Simulation summary

r²SCAN+U gives LVPF (P-1) a volume of 11 Å³/atom.
DFT-r2SCAN predicts that Pt$_8$Mn (I4/mmm) has a volume of 15 Å³/atom.
DFT-HSE06 predicts that Bi$_2$Cs$_2$O$_5$ (P1) has a volume of 24 Å³/atom.
DFT-r2SCAN gives Ba$_2$GeP$_2$ (P2$_1$/c) a volume of 30 Å³/atom.
DFT-r2SCAN gives Ga$_9$Cu$_2$Y$_3$ (Immm) a volume of 18 Å³/atom.
r²SCAN+rVV10 predicts that Zr$_3$SiO$_8$ (I-42m) has a volume of 11 Å³/atom.
DFT-r2SCAN gives In$_4$Ag$_2$Li (P4/mmm) a volume of 22 Å³/atom.
DFT-r2SCAN predicts that HfLiS$_2$ (R3m) has a volume of 18 Å³/atom.
DFT-HSE06 predicts that InGeTe3 (P-31m) has a volume of 34 Å³/atom.
DFT-r2SCAN gives Pd$_5$B$_2$ (C2/c) a volume of 12 Å³/atom. When Pd5B2 (C2/c) is measured, the volume is 12.29 Å³/atom (diffraction).
DFT-r2SCAN predicts that LaCN$_2$Br (P2$_1$/m) has a volume of 17 Å³/atom.
r²SCAN+rVV10 predicts that Cd$_2$Rb$_2$Si$_2$O$_7$ (C2/c) has a volume of 17 Å³/atom.
DFT-r2SCAN predicts that TlPd$_5$As (P4/mmm) has a volume of 17 Å³/atom.
DFT-r2SCAN predicts that Bi$_5$Sr$_8$As (I-4) has a volume of 36 Å³/atom.
DFT-r2SCAN gives NiTa$_2$B$_2$ (P4/mbm) a volume of 11 Å³/atom.
DFT-r2SCAN gives FeAl4Si (I4/mcm) a volume of 15 Å³/atom.
r²SCAN+U gives Cu6GeO8 (R-3m) a volume of 12 Å³/atom.
r²SCAN+rVV10 predicts that ordered BeTe$_{0.75}$Se$_{0.25}$ (I-42m) has a volume of 21 Å³/atom.
optB86b-vdW gives TaTe$_3$ (Cmcm) a volume of 27 Å³/atom.
r²SCAN+rVV10 predicts that indium antimony telluride (I4/mmm) has a volume of 29 Å³/atom.
r²SCAN+rVV10 gives Cd5Ga2Se8 (I-4m2) a volume of 27 Å³/atom.
DFT-r2SCAN gives Sn$_2$Ni$_2$NbY (R3m) a volume of 19 Å³/atom.
DFT-r2SCAN gives TaBaSe$_3$ (P6$_3$/mmc) a volume of 27 Å³/atom.
r²SCAN+U predicts that Mo$_3$Cr$_2$LiO$_{12}$ (P-1) has a volume of 14 Å³/atom.
r²SCAN+rVV10 predicts that Ag2MgSiO4 (I-4) has a volume of 13 Å³/atom.
DFT-r2SCAN gives Ru$_2$Sc$_7$Te$_2$ (Imm2) a volume of 22 Å³/atom.
DFT-r2SCAN gives Sc$_5$S$_7$ (C2/m) a volume of 19 Å³/atom.
DFT-r2SCAN gives K2S3 (Cmc21) a volume of 27 Å³/atom. In experiments on it, the volume is 27.08 Å³/atom (diffraction).
DFT-r2SCAN predicts that Ti2N (P4/nmm) has a volume of 12 Å³/atom. When Ti2N (I41/amd) is measured, the volume is 12.58 Å³/atom (diffraction).
DFT-r2SCAN gives Au$_3$Pd$_4$ (C2/m) a volume of 16 Å³/atom.
DFT-r2SCAN predicts that Ga$_3$NiZr$_2$ (Cm) has a volume of 17 Å³/atom.
DFT-r2SCAN predicts that La3AgSiS7 (P63) has a volume of 23 Å³/atom. In the lab, La3AgSiS7 (P63) shows a volume of 22.67 Å³/atom (293 K, diffraction).